Computed values

Crystal  Symmetry  Method  Result  experiment
CSi9  R3m  MACE-MPA-0 (machine-learned potential)  C44 41.28 GPa; polycrystalline Poisson's ratio ν (Hill average) 0.281; calculated Vickers hardness (empirical relation) 6.800 GPa; longitudinal sound velocity vl (polycrystalline) 7.897 km s⁻¹; transverse elastic wave velocity in the polycrystal 4.357 km s⁻¹; θD from the mean sound velocity 546.2 K  -
RbWN2F  P4/mmm  PET-MAD-S 1.6 (machine-learned potential)  C44 87.89 GPa; polycrystalline Poisson's ratio ν (Hill average) 0.198; longitudinal sound velocity vl (polycrystalline) 6.261 km s⁻¹; transverse elastic wave velocity in the polycrystal 3.841 km s⁻¹; θD from the mean sound velocity 529.3 K  -
Ni4Sb3S5  R3  MACE-MPA-0 (machine-learned potential)  C44 53.94 GPa; polycrystalline Poisson's ratio ν (Hill average) 0.289; longitudinal sound velocity vl (polycrystalline) 4.981 km s⁻¹; transverse elastic wave velocity in the polycrystal 2.715 km s⁻¹; θD from the mean sound velocity 350.1 K  -
Sn2SSe  R-3m  vdW-DF-cx  C44 49.45 GPa; polycrystalline Poisson's ratio ν (Hill average) 0.259; longitudinal sound velocity vl (polycrystalline) 4.159 km s⁻¹; transverse elastic wave velocity in the polycrystal 2.373 km s⁻¹; θD from the mean sound velocity 264.7 K  -
SnGe2N4  R3m  PET-MAD-S 1.6 (machine-learned potential)  C44 118.6 GPa  -
K2Na3I5  I4/mmm  PET-MAD-S 1.6 (machine-learned potential)  C44 6.28 GPa; polycrystalline Poisson's ratio ν (Hill average) 0.256; longitudinal sound velocity vl (polycrystalline) 2.800 km s⁻¹; transverse elastic wave velocity in the polycrystal 1.604 km s⁻¹; θD from the mean sound velocity 158.1 K  -
Sn3N4  P31c  PET-OMat-S (machine-learned potential)  C44 46.96 GPa; polycrystalline Poisson's ratio ν (Hill average) 0.321; calculated Vickers hardness (empirical relation) 7.159 GPa; longitudinal sound velocity vl (polycrystalline) 5.649 km s⁻¹; transverse elastic wave velocity in the polycrystal 2.903 km s⁻¹; θD from the mean sound velocity 373.7 K  Sn3N4 (Fd-3m): Vickers hardness 11 GPa (load 1 N)
ScZn2Te3F  P-6m2  PET-MAD-S 1.6 (machine-learned potential)  C44 9.11 GPa; polycrystalline Poisson's ratio ν (Hill average) 0.391; longitudinal sound velocity vl (polycrystalline) 3.747 km s⁻¹; transverse elastic wave velocity in the polycrystal 1.583 km s⁻¹; θD from the mean sound velocity 191.9 K  -
In2AlP3  P3m1  PET-OMAD-S (machine-learned potential)  C44 28.94 GPa; polycrystalline Poisson's ratio ν (Hill average) 0.296; calculated Vickers hardness (empirical relation) 5.003 GPa; longitudinal sound velocity vl (polycrystalline) 5.293 km s⁻¹; transverse elastic wave velocity in the polycrystal 2.847 km s⁻¹; θD from the mean sound velocity 329.6 K  -
Hf2Ti2C3N  R3m  PET-MAD-S 1.6 (machine-learned potential)  C44 186.8 GPa  -
Lu3NTe3  P-62m  PET-OMat-S (machine-learned potential)  C44 5.64 GPa  -
Sr4SeS3  Pm-3m  DFT (PBEsol)  C44 24.75 GPa; polycrystalline Poisson's ratio ν (Hill average) 0.233; longitudinal sound velocity vl (polycrystalline) 4.896 km s⁻¹; transverse elastic wave velocity in the polycrystal 2.888 km s⁻¹; θD from the mean sound velocity 315.6 K  -